Benchmark for clinoatacamite Cu2(OH)3Cl

Volume: calculated: r2SCAN+U 10.49 Å³/atom; r2SCAN 10.48 Å³/atom | expt.: 10.57 Å³/atom (diffraction); 10.53 Å³/atom (294 K, diffraction); 10.45 Å³/atom (diffraction)